crystal & symmetry & case & theory & remark & highest optical phonon frequency at Γ [cm⁻¹] & measured \\
\hline
GaYO₃ & R-3c, rhombohedral & - & MACE-MPA-0 (machine-learned potential) & without LO-TO splitting & 684 & - \\
InBi & P4/nmm, tetragonal & under uniaxial strain of +2.4% in the [001] direction & PBE+D3(BJ) & doubtful: the pseudopotential, basis or grid may have caused an error; without LO-TO splitting & 126 & - \\
Fe2Co2Pt3 & I4mm & - & EAM (force field) & doubtful: it relaxed to a cell whose proportions differ from the given one's by over 8%; without LO-TO splitting & 289 & - \\
InS & - & freestanding sheet & CHGNet 0.3.0 (machine-learned potential) & without LO-TO splitting & 198 & - \\
In₄TeSeS₂ & P3m1, trigonal & - & PBE+D3(BJ) & without LO-TO splitting & 258 & - \\
monoclinic HfO₂ & - & - & DFT-PBEsol & without LO-TO splitting & 768 & highest zone-centre phonon = 773 cm⁻¹ (Raman scattering) \\
LiCaGa & P-6m2, hexagonal & - & DFT-r2SCAN & without LO-TO splitting & 339 & - \\
AlN & - & - & DFT-PBEsol & without LO-TO splitting & 715 & AlN (F-43m): highest zone-centre phonon = 646 cm⁻¹ (film, infrared spectroscopic ellipsometry) \\